DFT results

| compound | space group | system | method | remark | result | experimental value |
|---|---|---|---|---|---|---|
| lanthanum lutetium oxide | P2_1/m, no. 11 | - | MACE-MPA-0 (machine-learned potential) | - | E_f -3.65 eV per atom | - |
| TaNiAl | Cmmm, no. 65 | - | WC | - | N(E) within ~0.2 eV of EF 0.782 states/eV per atom | - |
| NaPt3B | P6/mmm, no. 191 | - | WC | - | calculated band gap 0.00 eV | - |
| Li2NiMn3O8 | R-3m, no. 166 | - | PBE+U | not the ground state | largest local spin magnetic moment μ_spin 2.845 μ_B | LiNi0.5Mn1.5O4 (P4332): ordered moment 2.8 μB (for Mn, at 5 K, by neutron diffraction, on a powder) |
| ordered Zr0.25Hf0.75O2 | C222, no. 21 | (010) plane strained biaxially by +2% | PET-OMat-S+D3(BJ) (machine-learned potential) | - | strain energy per atom 10.21 meV per atom; mean in-plane stress σ∥ (positive = tensile) 5.783 GPa | - |
| SrZn2P2 | P-3m1, no. 164 | - | LDA | - | harmonic mean of the directional hole effective masses 0.205 m0 | - |
| Nb3CN2 | P-6m2, no. 187 | (0001) plane strained biaxially by -1.5% | PBE | - | atomic volume 10.8 Å^3/atom | - |
| ordered AlP0.75Sb0.25 | Amm2, no. 38 | - | SevenNet-l3i5 (machine-learned potential) | - | Debye temperature ΘD from the average sound velocity 396.4 K | - |
| LaCuS2 | P2_1/c, no. 14 | uniaxial [010] strain of +1% | PBE | - | me* 0.49 m0 | - |
| Sn2PbSi5 | Cm, no. 8 | - | PBEsol | doubtful: it includes the strain energy of another functional's geometry | E_f 0.23 eV per atom | - |
| ordered Ga1.5Al1.5N2P | Cm, no. 8 | - | PBE | - | N(E) within ~0.4 eV of EF 0.032 states/eV per atom | - |
| CuSbCl2I2 | P3m1, no. 156 | - | r2SCAN+D4 | - | calculated band gap 0.00 eV | - |
| Li3Ni4NbO8 | C2/m, no. 12 | ferromagnetic | PBE | - | lattice parameter a 10.15 Å; length of lattice vector b 5.996 Å; lattice parameter c 5.944 Å; crystal density 5.352 g/cc; mean nearest-neighbour (NN) spacing 2.045 Å; β angle of the conventional unit cell 125.2 ° | - |
| ordered Ba0.5Ca0.5HfO3 | I-42m, no. 121 | - | PBE | - | me* 0.97 m0 | - |
| trimanganese tellurate | R-3, no. 148 | - | LDA+U | not the ground state | largest local spin magnetic moment μ_spin 4.500 μ_B | - |
| ordered Ga0.5Al0.5P | Pmc2_1, no. 26 | uniaxial [001] strain of +1.2% | GFN1-xTB (tight binding) | - | strain energy per atom 1.278 meV per atom; uniaxial tensile stress (negative in compression) 1.541 GPa | - |